* Co1 Na1 O4 Pt1 (Imma): HSE calculated band gap 3.61 eV
* Cs4 Nb7 O42 Ti4 Tl1 Zr7 (P1): r²SCANh calculated band gap 4.48 eV
* Au1 Ca2 P1 (Fm-3m): HSE calculated band gap 0.62 eV
* NiAs-type MnO: r²SCAN+U calculated band gap 2.15 eV [experimental value: MnO (Fm-3m): band gap = 3.7 eV]
* Al5 Cu1 Re8 (P4/mmm): r²SCAN calculated band gap 0.00 eV
* Al1 Cu1 S1 Se1 (I2<sub>1</sub>2<sub>1</sub>2<sub>1</sub>): DD-RSH-CAM with spin-orbit coupling calculated band gap 3.31 eV
* Ge2 O2 Pt1 Rb6 S6 (P2<sub>1</sub>/c): HSE calculated band gap 3.26 eV
* Al7 N8 Sc1 (Cm): DD-r²SCANH calculated band gap 6.25 eV
* O6 Pb1 Sr2 Ti1 (P2<sub>1</sub>/c): HSE calculated band gap 3.22 eV
* B4 Rh5 Sr2 (Cmmm): GGA-PBEsol calculated band gap 0.00 eV
* Hg2GeTe4 (Pc): G0W0 with spin-orbit coupling calculated band gap 0.68 eV [experimental value: Hg2GeTe4 (I-4): band gap = 0.4 eV (polycrystal, Goldsmid-Sharp estimate from the measured Seebeck maximum)]
* Ba8Bi3C6H6Te3I4F15 (P3): HSE calculated band gap 0.00 eV
* Nb1 O4 Sc1 (Pnc2): HSE calculated band gap 5.02 eV [experimental value: Nb1 O4 Sc1 (monoclinic wolframite-type, P2/c): band gap = 4.8 eV (powder, UV-vis diffuse reflectance)]
* Bi2 O2 Te1 (Amm2): r²SCAN calculated band gap 0.63 eV
* Al1 Li3 P2 (Cmce): r²SCAN calculated band gap 1.90 eV [experimental value: band gap = 2.45 eV (powder, UV-Vis reflectance)]
* Se3 Zr1 (P2<sub>1</sub>/m): HSE calculated band gap 1.04 eV [experimental value: optical gap = 1.1 eV (for indirect transitions, at room temperature, from a Tauc plot of absorption, on a single crystal)]
* hexagonal NiS: HSE calculated band gap 2.16 eV [experimental value: band gap = 0.15 eV (hexagonal NiAs-type, low-temperature phase, single crystal, optical reflectivity)]
* Co1 Se4 V2 (C2/m): HSE calculated band gap 0.95 eV
* In1 K1 O8 W2 (P-3m1): r²SCAN calculated band gap 5.20 eV
* Cu5Ge5Si2 (P-3m1), no spin: r²SCAN calculated band gap 0.00 eV
* Ba1 Mg1 Ni2 O6 (R-3): HSE calculated band gap 3.04 eV
* Bi1 Dy6 O12 (R-3): HSE (remark: 4f levels left out) calculated band gap 1.44 eV
* half-Heusler NbRuSb: r²SCAN calculated band gap 0.56 eV
* Ge1 Hf3 (P4<sub>2</sub>/n): r²SCAN calculated band gap 0.00 eV [experimental value: band gap = 0 eV (metallic, no gap)]
* As4 Mg4 Th1 (R-3m): HSE calculated band gap 1.09 eV
* CsK2P (P63mc): HSE calculated band gap 0.75 eV
* In3 Li3 Pd1 Pt3 Sn1 Ti4 (Cm): HSE06 with spin-orbit coupling calculated band gap 1.11 eV
* Ag1 Gd1 O6 Ti2 (Pmc2<sub>1</sub>): HSE calculated band gap 3.72 eV
* Ga3PTe3 (Cc): HSE calculated band gap 1.22 eV
* Sb1 Se2 Tl1 (P2<sub>1</sub>/c): HSE calculated band gap 1.27 eV [experimental value: Sb1 Se2 Tl1 (monoclinic, P21): band gap = 0.82 eV (single crystal)]
* Ag1 In2 Li1 Te4 (I-42m): HSE calculated band gap 1.22 eV
* Ge1 Mn3 O8 (Pm): HSE calculated band gap 3.12 eV